First-principles data

At the HSE06 hybrid DFT level, trigonal BaSrSeSO₈ (space group #156) (+0.5% (101̄0) biaxial strain) shows a calculated lowest direct band-gap energy E_dir of 6.189 eV.

At the DD-RSH-CAM level, K2LiSb (space group F-43m) shows a calculated lowest direct band-gap energy E_dir of 1.693 eV.

According to DD-RSH-CAM+SOC, orthorhombic Ba₃CaSe₄ (space group #65) has a calculated lowest direct band-gap energy E_dir of 3.208 eV.

According to r2SCAN+D4, anticotunnite Li₂O has a calculated lowest direct band-gap energy E_dir of 6.666 eV.

At the HSE06 hybrid DFT level, YCuOSe (space group P4/nmm) (at 5 GPa) shows a calculated lowest direct band-gap energy E_dir of 2.685 eV. In the lab, YCuOSe (P4/nmm) at ambient pressure shows an optical gap of 2.58 eV (polycrystal, bulk sample).

According to r2SCAN+SOC, rhombohedral FrLuSe₂ (space group #166) (+1.6% biaxial (101̄0) strain at constant perpendicular cell length) has a calculated lowest direct band-gap energy E_dir of 2.113 eV.

According to r2SCAN meta-GGA, monoclinic Cs₂Cd₂SSe₂ (space group #12) (+1% (100) biaxial strain) has a calculated lowest direct band-gap energy E_dir of 1.815 eV.

At the DFT (PBEsol) level, Na3AuSe2 (space group R-3c) (on the lattice of Na3AuS2) shows a calculated lowest direct band-gap energy E_dir of 2.625 eV.

At the DFT-LDA level, orthorhombic AuP (space group #74) (remark: doubtful: the gap is so narrow that the bands may be crossed or inverted) shows a calculated lowest direct band-gap energy E_dir of 0.622 eV.

According to HSE12s, orthorhombic BaY₂O₄ (space group #63) has a calculated lowest direct band-gap energy E_dir of 4.678 eV.

At the r2SCAN+D3(BJ) level, GaTe (space group R-3m) shows a calculated lowest direct band-gap energy E_dir of 0.932 eV. Measurements on GaTe (P63/mmc) find a smallest direct gap of 1.45 eV (film, optical transmission).

According to r2SCANh, cubic CdS (space group #216) has a calculated lowest direct band-gap energy E_dir of 2.115 eV. When it is measured, the band gap is 2.42 eV (sphalerite, 298 K).

At the evGW0@r2SCAN level, chalcopyrite ZnSnAs₂ (space group #122) (-1.6% uniaxial strain parallel to [001]) shows a calculated lowest direct band-gap energy E_dir of 0.621 eV. Measurements on unstrained ZnSnAs2 (I-42d) find a band gap of 0.73 eV.

At the r2SCAN meta-GGA level, rhombohedral CdCN₂ (space group #166) (+1.6% (112̄0) biaxial strain) shows a calculated lowest direct band-gap energy E_dir of 2.696 eV.

At the DSH level, rhombohedral SrSnS₂ (space group #166) (same cell size and shape as SrPbS₂) shows a calculated lowest direct band-gap energy E_dir of 2.129 eV.

At the LMBJ level, rhombohedral CdZn₃Pb₂O₈ (space group #166) shows a calculated lowest direct band-gap energy E_dir of 0.851 eV.